Calculated properties

Formula  Symmetry  System  Theory  Remark  Result  expt.
chalcopyrite AgAlSe₂  -  -  PBE  -  cell parameter a 6.028 Å; c 11.122 Å  a = 5.95, c = 10.75 Å (chalcopyrite)
Cs₂Sb  Pnma  -  HSEsol  -  cell parameter a 16.124 Å; unit-cell edge length b 6.340 Å; c 11.005 Å  a = 15.985, b = 6.319, c = 10.995 Å (diffraction, on the paper's own axes)
CaTaO₂N  Pmc2₁  -  HSE06  -  theoretical Eg (direct) 2.82 eV  CaTaO2N (Pnma): optical gap 2.4 eV (powder, diffuse reflectance onset)
cubic Mg₂Ge  -  -  HSEsol  -  theoretical energy band gap 0.47 eV  band gap 0.57 eV (CaF2 type, indirect, optical)
delta′-LiAl₃  Pm3̄m  -  LDA  -  C33 143 GPa; C44 42.2 GPa; C66 42.2 GPa  -
AsSeI  P2₁/c  geometry optimized at the r²SCAN+rVV10 level  QSGW  -  theoretical energy band gap 2.56 eV  -
FeGa₃  P4₂/mnm  r²SCAN-relaxed geometry  HSE06 with spin-orbit coupling  -  theoretical Eg (direct) 1.50 eV  -
orthorhombic CaSnO₃  -  -  HSE06+D3  -  C33 278 GPa; C44 84.7 GPa; C66 104 GPa  -
iridarsenite (IrAs₂)  -  r²SCAN-relaxed geometry  G₀W₀@HSE06  -  theoretical energy band gap 1.36 eV  optical gap 1.0 eV (298 K, approximate)
Co₂B  I4/mcm  -  LAK  -  E_form -0.03 eV per atom  -
ErPdSb  F4̄3m  -  PBE  -  mean atomic volume 23.6 Å3/atom  -
YFe₃  R3̄m  -  r2SCAN  -  E_form 0.01 eV per atom  -
KTaO3  Pm-3m  on the r2SCAN structure  r2SCAN with independent particles and HSE06's gap, where absorption reaches 1 per μm  by direct transitions alone, 0.66 eV above the indirect gap  theoretical Eg^opt 4.24 eV  band gap 3.6 eV (n-type)
NaYTe₄O₁₀  P4₂/nbc  -  r2SCAN+rVV10  -  mean atomic volume 16.6 Å3/atom  volume 16.82 Å³/atom (298 K, diffraction)
CuFeS₂  I4̄2d  -  rVV10  without LO-TO splitting  ω_max(Γ) 357 cm⁻¹  -
Cs2Cd3Te4  Ibam  on the r2SCAN+rVV10 structure  G₀W₀@r2SCAN, plus r2SCAN's shift by spin-orbit coupling  -  theoretical Eg (direct) 2.76 eV  band gap 2.45 eV (single crystal, direct, undoped)
La₂ZrS₅  Pnma  -  HSE06  -  theoretical Eg (direct) 1.85 eV  -
Fe2GeO4  Fd-3m  -  r2SCAN+D4  -  cell parameter a 8.366 Å  a = 8.411 Å (spinel)
rocksalt EuTe  -  -  PBE  -  longitudinal acoustic velocity (vL) 3.12 km/s; transverse sound velocity 1.87 km/s; θ_Debye 184 K  Debye temperature 134 K (NaCl type, 298 K, diffraction, X-ray Debye-Waller factors)
AgNbO₃  Pbcm  -  B3LYP  -  mean atomic volume 12.7 Å3/atom  volume 12.15 Å³/atom (292 K, diffraction)
chalcopyrite ZnSnP2  I-42d  -  BLYP  -  theoretical Eg (direct) 0.28 eV  band gap 1.45 eV (chalcopyrite, 300 K, direct, undoped)
CoPS₃  C2/m  -  LAK  in its own antiferromagnetic order  magnetization M 0.00 μB per atom  -
rocksalt VO  Fm3̄m  -  PBE+U  -  cell parameter a 4.368 Å  a = 4.09 Å (rock-salt)
La4InSbS9  P41212  -  HSE06  -  mean atomic volume 25.3 Å3/atom  volume 24.90 Å³/atom (293 K, diffraction)
CaO  -  -  MS2  -  E_form -3.02 eV per atom  formation enthalpy -151.7 kcal/mol (rock salt)
tetragonal TlSe  I4/mcm  -  AM05  -  E_form -0.25 eV per atom  formation enthalpy -61.3 kJ/mol (298 K)
MoOCl₂  C2/m  -  revPBE+D3  -  E_form -1.31 eV per atom  formation enthalpy -126 kcal/mol (298 K)
TlAsS2  P21/c  -  HSEsol  -  theoretical Eg (direct) 2.30 eV  band gap 1.8 eV (lorandite)
C15 YFe₂  Fd3̄m  -  vdW-DF3-opt2  -  E_form -0.10 eV per atom  -
CdSiO3  P21/c  -  MS2  -  E_form -2.15 eV per atom  formation enthalpy -1189 kJ/mol (monoclinic, 298 K)
Ta₅Ge₃  I4/mcm  -  SCAN  -  E_form -0.43 eV per atom  -
NdPO4  P21/c  -  rev-vdW-DF2  -  isotropic modulus of rigidity 60.6 GPa; aggregate Young's modulus 156 GPa; ν (polycrystalline) 0.287; C11 263 GPa; C12 68.6 GPa; C13 71.7 GPa  shear modulus 61 GPa (monazite), Young's modulus 157 GPa (monazite)